With r²SCAN, we obtain for Sc$_{2}$InN$_{3}$ (I4/mmm, no. 139) a calculated smallest direct gap of 0.964 eV.
With r²SCAN, we obtain for InGaO$_{3}$ (R$\bar{3}$, no. 148) ((0001)-plane biaxial strain: +1%, cell clamped out of plane) a mean distance to the nearest neighbour of 2.003 Å, a shortest distance from Ga to its first shell of neighbours of 1.973 Å and a longest distance from Ga to its first shell of neighbours of 2.084 Å.
When RuAl (Pm-3m) is measured, the shear modulus is 106 GPa (polycrystal, experimental column of Table 8) and the Young's modulus is 267 GPa (B2). Calculations on CsCl-type ruthenium aluminide with PBEsol yield a density of states within about 0.2 eV of the Fermi level of 0.778 states/eV per atom, a mean Fermi velocity of 5.660 10⁵ m/s, a shear modulus (Hill average) of 116.0 GPa, a Young's modulus (Hill average) of 296.3 GPa, an elastic constant C11 of 340.9 GPa and an elastic constant C12 of 162.3 GPa.
Calculations on LaPd$_{2}$Sb$_{2}$ (P4/nmm, no. 129) (-0.5% isotropic strain within the (100) plane) with PBEsol yield a volume of 22.2 Å³ per atom.
Calculations on Ba2TiSnO6 (Amm2) (+1% uniaxial strain along [001]) with SevenNet-l3i5+D3(BJ) (machine-learned potential) yield an energy relative to the unstrained cell of 0.798 meV/atom and a uniaxial stress, positive in tension of 1.822 GPa.
Calculations on MoPt2-type VPt$_{2}$ (+2.4% isotropic strain within the (100) plane) with PBE yield a density of states within about 0.2 eV of the Fermi level of 0.720 states/eV per atom, a mean Fermi velocity of 4.587 10⁵ m/s, an energy relative to the unstrained cell of 24.92 meV/atom and a mean in-plane stress, positive in tension of 10.91 GPa.
Calculations on NaLi$_{2}$Cr$_{6}$O$_{12}$ (P$\bar{3}$, no. 147) with PBE+U yield a volume of 10.0 Å³ per atom.
With PBE0@PBE, we obtain for Ga$_{2}$AlP$_{3}$ (Cm, no. 8) a calculated band gap of 2.84 eV.
With PBE, we obtain for Li$_{2}$TaNbO$_{6}$ (C2, no. 5) (uniaxial strain ∥ [010]: +1.5%, transverse dimensions constant) (remark: doubtful) a mean electron mass of 3.94 electron masses.
With r²SCAN, we obtain for GeTiO$_{4}$ (F$\bar{4}$3m, no. 216) (-3% isotropic strain within the (001) plane) an energy relative to the unstrained cell of 9.962 meV/atom and a mean in-plane stress, positive in tension of -2.217 GPa.
With PBE, we obtain for BiPb$_{2}$TaO$_{6}$ (P4/mmm, no. 123) (at 12 GPa) a volume of 14.4 Å³ per atom.
Calculations on LaVS$_{4}$ (P2/m, no. 10) (with the lattice vectors of LaVSe$_{4}$) with PBE+D3(BJ) yield a mean distance to the nearest neighbour of 2.376 Å and a mean distance from the S site to its first shell of neighbours of 2.417 Å.
Calculations on PdSeO$_{4}$ (palladium selenate) (C2/c, no. 15) ([100]–[010] shear strain: +3.6%) with PBEsol yield a hole mass (harmonic mean over directions) of 2.422 m_e, an energy relative to the unstrained cell of 1.332 meV/atom and a shear stress of 0.733 GPa.
Calculations on Ir2Cu (P4/mmm) with PBEsol yield an elastic constant C33 of 212.7 GPa and an elastic constant C44 of 160.0 GPa.
With PET-OMAD-S (machine-learned potential), we obtain for Na2CO3 (P63/mmc) (+3% biaxial strain in the (0001) plane) an energy relative to the unstrained cell of 7.954 meV/atom and a mean in-plane stress, positive in tension of 3.325 GPa.
With BLYP, we obtain for Pb2ZrSnO6 (P4mm) an energy of formation of -2.06 eV per atom.
With rVV10, we obtain for FeNbS$_{2}$Se$_{2}$ (P$\bar{6}$m2, no. 187) an energy of formation of -0.68 eV per atom.
With AM05, we obtain for YAgMg (P-62m) (on the lattice of YAgGe) a density of states within about 0.2 eV of the Fermi level of 0.938 states/eV per atom.
In experiments on RuTe2 (Pa-3), the band gap is 0.39 eV (single crystal, optical absorption). Calculations on pyrite-type ruthenium ditelluride with r2SCAN+rVV10 yield a calculated band gap of 0.17 eV.
With PBE, we obtain for Ga$_{4}$PAsSb$_{2}$ (Pm, no. 6) a lattice constant a of 5.897 Å, a lattice constant b of 4.189 Å, a lattice constant c of 8.405 Å, a density of 5.025 g/cm³, a mean distance to the nearest neighbour of 2.490 Å and a β of the conventional cell of 90.04 °.
Calculations on PbSi4C3Ge2 (R3m) with r2SCAN+rVV10 yield a density of states within about 0.2 eV of the Fermi level of 0.126 states/eV per atom.
With PW91, we obtain for Bi$_{2}$O$_{2}$Te (bismuth oxytelluride) (I4/mmm, no. 139) a density of states within about 0.2 eV of the Fermi level of 0.038 states/eV per atom.
With PBEsol, we obtain for Sr2HfRuO6 (I4/m) (+2% biaxial strain in the (001) plane, other dimensions held) a density of states within about 0.2 eV of the Fermi level of 0.277 states/eV per atom, a spin polarisation near the Fermi level of -93.61 %, a largest spin moment on one atom of 1.390 μB, an energy relative to the unstrained cell of 11.78 meV/atom and a mean in-plane stress, positive in tension of 7.374 GPa.
As measured, MgF2 (P42/mnm) has a band gap of 12.2 eV. Calculations on fluorite-type magnesium fluoride (Fm$\bar{3}$m, no. 225) with PBEsol yield a calculated smallest direct gap of 6.909 eV.
Calculations on GeSi$_{3}$O$_{8}$ (R3m, no. 160) with revPBE yield an energy of formation of -2.20 eV per atom.
With SevenNet-l3i5 (machine-learned potential), we obtain for In2Ga2SeTe3 (Fmm2) (+4.5% uniaxial strain along [010]) an energy relative to the unstrained cell of 4.748 meV/atom and a uniaxial stress, positive in tension of 1.048 GPa.
Calculations on Na$_{2}$Zn$_{2}$CSe (P4mm, no. 99) with r²SCAN (remark: doubtful: it includes the strain energy of another functional's geometry) yield an energy of formation of -0.13 eV per atom.
With PET-OMat-S (machine-learned potential), we obtain for Mn$_{3}$PtPdNi (Pmm2, no. 25) (remark: not the ground state) a volume of 14.2 Å³ per atom.
Calculations on RuCoNi2Al5 (Pmm2) (at 4 GPa) with PBE (remark: doubtful) yield a largest spin moment on one atom of 1.158 μB.
Calculations on FeScO$_{3}$ (R32, no. 155) with rigid-ion Morse (force field) (remark: not the ground state) yield a volume of 10.7 Å³ per atom.
With PBE, we obtain for Mo$_{7}$Rh$_{3}$ (P3m1, no. 156) (with the lattice vectors of Ru$_{7}$Rh$_{3}$) a density of states within about 0.2 eV of the Fermi level of 1.044 states/eV per atom.
Calculations on SnSi$_{4}$Ge$_{5}$ (R3m, no. 160) (-2% isotropic strain within the (11$\bar{2}$0) plane) with PBE yield an energy relative to the unstrained cell of 8.981 meV/atom and a mean in-plane stress, positive in tension of -2.982 GPa.